Simulation summary

half-Heusler LuPdBi | r2SCAN | average volume per atom: 24.0 Å³ per atom
Li₂IrCu (Pmmm) | r2SCAN | average volume per atom: 12.6 Å³ per atom
LiAlCl₄ (I4̄) | r2SCAN | average volume per atom: 26.8 Å³ per atom [observed: LiAlCl4 (P21/c): volume 24.63 Å³/atom (diffraction)]
Nb₂BS MAX phase | r2SCAN | average volume per atom: 14.2 Å³ per atom
chalcopyrite AgInSe2 (I-42d) | r2SCAN+rVV10 | average volume per atom: 27.6 Å³ per atom [observed: volume 27.27 Å³/atom (diffraction)]
BiAsF₆ (R3) | vdW-DF-cx | average volume per atom: 18.2 Å³ per atom
Cs₃OCl (P6₃/mmc) | r2SCAN+rVV10 | average volume per atom: 34.6 Å³ per atom [observed: Cs3OCl (Pnma): volume 34.30 Å³/atom (diffraction)]
KCu₂Hg₄ (P4/mmm) | r2SCAN+rVV10 | average volume per atom: 23.8 Å³ per atom